Simulation summary

formula & symmetry & system & theory & remark & volume [Å³ per atom] & measured \\
\hline
NbAl & P4/nmm & - & OFR2 & - & 17 & - \\
D022 VNi3 & I4/mmm & +0.75% biaxial strain in the (001) plane & TM & - & 11 & unstrained VNi3 (I4/mmm): volume 11.14 Å³/atom (diffraction) \\
Ru$_2$PdSi$_2$ & P4/mbm & - & r2SCAN meta-GGA & - & 13 & - \\
Hf$_2$ZrTi$_3$Nb$_3$Ga$_3$ & Cmm2 & - & r2SCAN meta-GGA & - & 18 & - \\
BaSr$_5$S$_2$Se$_4$ & C2/m & - & HISS & - & 30 & - \\
Na3As-type Na$_3$Sb & - & at 4 gigapascals & r2SCAN meta-GGA & - & 25 & Na3Sb (P63/mmc) at ambient pressure: volume 29.48 Å³/atom (diffraction) \\
RbBiSeTe & R3m & - & DFT-LDA & - & 33 & - \\
KNbO$_3$ & R-3 & - & r2SCAN+D3(BJ)-ATM & - & 15 & KNbO3 (P4mm): volume 12.98 Å³/atom (diffraction) \\
ordered Ta$_{0.25}$Nb$_{0.75}$S$_2$ & R3m & - & rVV10 & - & 20 & - \\
Nb4VRu & P4/mmm & - & SevenNet-0 (machine-learned potential) & - & 17 & - \\
Sr$_2$YFeO$_6$ & Fm-3m & - & DFT (PBEsol) & not the ground state & 13 & - \\
Mg$_4$Bi$_2$AsPO$_{12}$ & Amm2 & at 1.5 gigapascals & r2SCAN meta-GGA & - & 12 & - \\